orthorhombic Ti-Fe-Co compound TiFe3Co2 (space group #65), -3% biaxial strain in the (010) plane by EAM (force field) → energy relative to the unstrained cell 24.49 meV/atom, mean in-plane stress, positive in tension -11.57 GPa
spinel CdAl2O4 (space group Fd-3m) by PBEsol+D3(BJ) → mean electron effective mass 0.30 m_e
cubic Re-Cu-Zn compound Re3CuZn4 (space group #229) by PBEsol → density of states within about 0.4 eV of the Fermi level 0.764 states/eV per atom
orthorhombic BaCd2S3 (barium cadmium sulfide) (space group #65) by AM05 → density of states within about 0.2 eV of the Fermi level 0.086 states/eV per atom
CdCo2O3 (space group C2/m), +2% biaxial strain in the (001) plane by PBE → lattice constant a 5.656 Å, lattice constant b 3.198 Å, lattice constant c 7.226 Å, density 7.072 g/cm³, mean distance to the nearest neighbour 2.131 Å, shortest distance from Cd to its first shell of neighbours 2.372 Å
hexagonal Cu4Ga2O7 (copper gallium oxide) (space group #194) by PBEsol → volume 10.9 Å³/atom
trigonal Mo2GeC (space group #156) by LDA → density 7.964 g/cm³, mean distance to the nearest neighbour 2.257 Å, lattice constant a 3.196 Å, lattice constant c 6.516 Å, mean distance from the Mo site to its first shell of neighbours 2.083 Å
orthorhombic Pb2BiTaO6 (lead bismuth tantalum oxide) (space group #25) by rVV10 (remark: without LO-TO splitting) → highest zone-center phonon frequency 777 cm-1
HfO2 (space group Pca21), +0.75% biaxial strain in the (001) plane by PBEsol → volume 11.2 Å³/atom; vs measured: unstrained HfO2 (P21/c): volume 11.53 Å³/atom (diffraction)
cubic ordered AlSb0.25As0.75 (space group #215) by GFN1-xTB (tight binding) → lowest optical phonon at the zone centre (negative if imaginary) 10.63 cm⁻¹
trigonal WTaSe3Te (space group #156), +2.4% biaxial strain in the (0001) plane, other dimensions held by PBE → density of states within about 0.2 eV of the Fermi level 0.475 states/eV per atom
hexagonal TaVN2 (tantalum vanadium nitride) (space group #174) by PET-OMAD-S (machine-learned potential) → lowest optical phonon at the zone centre (negative if imaginary) 167.6 cm⁻¹
orthorhombic ordered Hf0.25Zr0.75O2 (space group #38), +1.5% uniaxial strain along [010] by HSE06@PBE → calculated smallest direct gap 6.157 eV
B20 iron monosilicide by SevenNet-0 (machine-learned potential) → volume 11.0 Å³/atom
α′-CoFe, +2.4% uniaxial strain along [001] by PBE → density 8.176 g/cm³, mean distance to the nearest neighbour 2.475 Å, shortest distance from Fe to its first shell of neighbours 2.475 Å, longest distance from Fe to its first shell of neighbours 2.475 Å, mean transverse strain -0.842 %; vs measured: unstrained CoFe (wairauite, Pm-3m): density 8.2 g/cm³
hexagonal BAs (boron monoarsenide) (space group #194), +1% biaxial strain in the (0001) plane, other dimensions held by r²SCAN+rVV10 → mean distance to the nearest neighbour 1.964 Å, shortest distance from B to its first shell of neighbours 1.964 Å, longest distance from B to its first shell of neighbours 1.964 Å